DFT results

the Cu2CdSiS2Se2(110) surface in #42 (13.9 Å film) was studied in HISS, where its computed smallest valence-to-conduction band gap at the same k-point equals 1.972 eV.

the Pb2SeTe(001) surface in #129 (12.6 Å film) was studied in HSE12, where its computed smallest valence-to-conduction band gap at the same k-point equals 1.260 eV. Experimentally, bulk PbSe0.5Te0.5 (alloy, Fm-3m) has a band gap of 0.3 eV (300 K, optical gap).